Computed values

| Formula | Symmetry | Case | Theory | Remark | net magnetization [μB per atom] | measured |
|---|---|---|---|---|---|---|
| AgNaVF6 | F-43m | - | HSE06 | - | 0.11 | - |
| HfRhCoGa | F4̄3m, No. 216 | shear strain of +3.6% between the [110] and [001] directions | r2SCAN | - | 0.25 | - |
| Ta2CrFeRu2 | C2/m | - | r2SCAN+rVV10 | doubtful | 0.20 | - |
| Mn₂RuGaN | P4/mmm, No. 123 | - | PBEsol+SOC | - | 0.86 | - |
| Rh₅Co | P3̄m1, No. 164 | - | r2SCAN | - | 0.43 | - |
| SrCoCu4 | P-6m2 | - | PBEsol | - | 0.14 | - |
| CrAu₆In | P4/mmm, No. 123 | (100)-layered antiferromagnetic order | r2SCAN-L | - | 0.00 | - |
| Cr₂TaZrC₄ | P2/m, No. 10 | keeping the Cr₂TaNbC₄ lattice | r2SCAN | - | 0.53 | - |
| FeAs (iron arsenide) | I4₁md, No. 109 | - | r2SCAN+rVV10 | - | 1.14 | - |
| CsCrSe₂ | R3̄m, No. 166 | - | OFR2 | - | 0.75 | - |
| quaternary Heusler MnFeCoGa | F4̄3m, No. 216 | +1.5% (001) biaxial strain | WC | - | 0.76 | unstrained MnFeCoGa (F-43m): saturation moment per atom = 0.8025 μB (5 K, SQUID magnetometry) |
| trippkeite (copper(II) metaarsenite) | - | -0.75% (110) biaxial strain | r2SCAN+D3(BJ) | - | 0.14 | unstrained CuAs2O4 (tetragonal trippkeite (schafarzikite type), P42/mbc): saturation moment per atom = 0.15 μB (1.85 K, SQUID magnetization) |
| Zr2OsCo | R-3m | -3% biaxial strain in the (110) plane | HISS | not the ground state | 0.00 | - |
| Sc4Co2PdZn | R-3m | spins alternating (0001) planes | vdW-DF2 | - | 0.00 | - |
| Sc₂MnAuC | P4/mmm, No. 123 | - | PBEsol | not the ground state; doubtful | 0.23 | - |
| PbVS₃ | Cmc2₁, No. 36 | (100)-layered antiferromagnetic order | HSE06 | - | 0.00 | - |
| V₂Pt₃S₄Se₆ | P3m1, No. 156 | +0.75% (0001) biaxial strain | rev-vdW-DF2 | - | 0.16 | - |
| Ni₇Ir | P4/mmm, No. 123 | - | PBEsol | - | 0.46 | - |
| Ge₂MnTe₄ | R3̄m, No. 166 | +1% (0001) biaxial strain | r2SCAN+rVV10 | - | 0.50 | - |
| Rh₅Ni₂ | I4/mmm, No. 139 | - | PBEsol | doubtful | 0.12 | - |
| HfCr4Ga3 | P4/mmm | - | PBEsol | - | 1.15 | - |
| Cd₄MnS₄Se | I4̄, No. 82 | (110)-layered antiferromagnetic order | PBEsol | - | 0.00 | - |
| MoNi7 | Fm-3m | - | r2SCAN-L | - | 0.24 | - |
| V2Ni3Pd3 | Fmmm | - | optB88-vdW | - | 0.29 | - |